compound & space group & theory & remark & result & lab value \\
\hline
C54 titanium disilicide & Fddd, #70 & GGA-PBE & - & a-axis length 4.807 Å; lattice constant b 8.260 Å; unit cell dimension c 8.567 Å & a = 4.8, b = 8.27, c = 8.55 Å (quoted from Rosenkranz and Frommeyer, on the paper's own axes) \\
Tl$_{6}$SI$_{4}$ & P4/mnc, #128 & RPBE & it relaxed far from the starting structure & a-axis length 10.271 Å; unit cell dimension c 10.399 Å & a = 9.176, c = 9.588 Å (293 K, diffraction) \\
Th$_{3}$Si$_{2}$ (thorium silicide) & P4/mbm, #127 & BLYP & - & a-axis length 7.980 Å; unit cell dimension c 4.254 Å & a = 7.84, c = 4.152 Å (x-ray diffraction) \\
rhombohedral boron carbide & - & r²SCANh & - & a-axis length 5.624 Å; unit cell dimension c 12.055 Å & a = 5.61, c = 12.14 Å (hR15) \\
cadmium orthosilicate (Cd$_{2}$SiO$_{4}$) & Fddd, #70 & HSE06+D3 & - & a-axis length 5.982 Å; lattice constant b 9.749 Å; unit cell dimension c 11.778 Å & a = 6.011 Å (single crystal, single-crystal X-ray diffraction, on the paper's own axes) \\
zircon lutetium orthovanadate & - & RPBE & - & a-axis length 7.170 Å; unit cell dimension c 6.310 Å & a = 7.026, c = 6.231 Å (zircon) \\
D022 Pd$_{3}$Ta & - & BEEF-vdW & - & a-axis length 3.947 Å; unit cell dimension c 8.111 Å & a = 3.88, c = 7.978 Å (diffraction) \\
δ3-molybdenum mononitride & - & RPBE & - & a-axis length 5.776 Å; unit cell dimension c 5.686 Å & a = 5.725, c = 5.608 Å (hexagonal, superstructure cell with doubled axes) \\
rubidium iron molybdate (RbFeMo$_{2}$O$_{8}$) & P$\bar{3}$m1, #164 & GGA-PBEsol & - & a-axis length 5.692 Å; unit cell dimension c 7.459 Å & a = 5.69, c = 7.48 Å \\
hcp Hf & P63/mmc & DFT-LDA & - & a-axis length 3.119 Å; unit cell dimension c 4.944 Å & a = 3.195, c = 5.051 Å (α, hcp) \\
Cr2O3 & R-3c & PBE+D3 & - & a-axis length 4.905 Å; unit cell dimension c 13.749 Å & a = 4.954 Å (hexagonal) \\
ErPt$_{2}$ intermetallic & Fd$\bar{3}$m, #227 & vdW-DF-cx & - & a-axis length 7.568 Å & a = 7.575 Å (diffraction) \\
γ′-tetrairon nitride & Pm$\bar{3}$m, #221 & revPBE & - & a-axis length 3.816 Å & a = 3.79 Å (γ', N-rich limit, 5.71 mass% N) \\
Ru$_{2}$VGe (ruthenium vanadium germanide) & Fm$\bar{3}$m, #225 & HSE06 hybrid DFT & - & a-axis length 5.966 Å & - \\
copper aluminate spinel & - & vdW-DF3-opt2 & - & a-axis length 8.113 Å & a = 8.086 Å (partly inverse spinel, inversion parameter 0.20) \\
tugarinovite (molybdenum dioxide) & - & AM05 & - & a-axis length 5.532 Å; lattice constant b 4.856 Å; unit cell dimension c 5.616 Å; angle β between lattice vectors a and c 120.39 degrees & a = 5.61, b = 4.85, c = 5.62 Å (monoclinic MoO2, powder, P21/c setting, XRD Rietveld refinement, on the paper's own axes) \\
Ni3Sn-type LaAl3 & P63/mmc & revPBE & - & a-axis length 6.731 Å; unit cell dimension c 4.644 Å & a = 6.667, c = 4.616 Å (Ni3Sn type, X-ray powder diffraction) \\
olivine-type cadmium orthogermanate & - & revTPSS & - & a-axis length 11.263 Å; lattice constant b 6.610 Å; unit cell dimension c 5.252 Å & a = 11.12, b = 6.57, c = 5.19 Å (diffraction, on the paper's own axes) \\
γ-germanium(IV) nitride & Fd$\bar{3}$m, #227 & LAK & - & a-axis length 8.288 Å & a = 8.213 Å (γ, spinel) \\
spinel manganese thiochromite & - & r2SCAN meta-GGA & - & a-axis length 10.110 Å & a = 10.07 Å (spinel) \\
zircon-type erbium orthophosphate & - & r²SCAN+D3 & - & a-axis length 6.812 Å; unit cell dimension c 5.962 Å & a = 6.863, c = 6.007 Å (zircon) \\
K$_{3}$B$_{6}$O$_{10}$Br & R3m, #160 & DFT-LDA & - & a-axis length 9.977 Å; unit cell dimension c 8.683 Å & a = 10.125, c = 8.869 Å (296 K, diffraction) \\
Ti$_{2}$LiO$_{4}$ spinel & - & BLYP & - & a-axis length 8.521 Å & a = 8.405 Å (spinel, powder X-ray diffraction) \\
zircon-type yttrium orthovanadate & - & r2SCAN meta-GGA & - & a-axis length 7.130 Å; unit cell dimension c 6.286 Å & a = 7.118, c = 6.289 Å (zircon, 293 K, diffraction) \\
Heusler Ni2MnSn & Fm-3m & HSE06 hybrid DFT & - & a-axis length 6.058 Å & a = 6.059 Å (D0_3) \\
InVO4 & Cmcm & optB86b-vdW & - & a-axis length 5.782 Å; lattice constant b 8.511 Å; unit cell dimension c 6.650 Å & a = 5.765, b = 8.542, c = 6.592 Å (on the paper's own axes) \\
alpha-iron tetraphosphide & - & vdW-DF2 & - & a-axis length 4.782 Å; lattice constant b 14.147 Å; unit cell dimension c 7.262 Å; angle β between lattice vectors a and c 101.64 degrees & - \\
copper zinc tin sulfide (Cu$_{2}$ZnSnS$_{4}$) & I$\bar{4}$, #82 & MS2 & - & a-axis length 5.422 Å; unit cell dimension c 10.849 Å & a = 5.455, c = 10.88 Å \\
GdAg2 & I4/mmm & PBE+D3 & - & a-axis length 3.701 Å; unit cell dimension c 9.281 Å & a = 3.743, c = 9.352 Å (diffraction) \\
CZTSe (Cu$_{2}$ZnSnSe$_{4}$) & I$\bar{4}$2m, #121 & optB86b-vdW & - & a-axis length 5.719 Å; unit cell dimension c 11.449 Å & a = 5.696, c = 11.385 Å \\
praseodymium scandate (PrScO$_{3}$) & Pnma, #62 & HSEsol & - & a-axis length 5.759 Å; lattice constant b 7.972 Å; unit cell dimension c 5.567 Å & a = 5.78, b = 8.024, c = 5.607 Å (orthorhombic perovskite, Pnma setting, powder X-ray diffraction, on the paper's own axes) \\
HfRh3 & Pm-3m & HSE06 hybrid DFT & - & a-axis length 3.904 Å & a = 3.916 Å (Cu3Au type) \\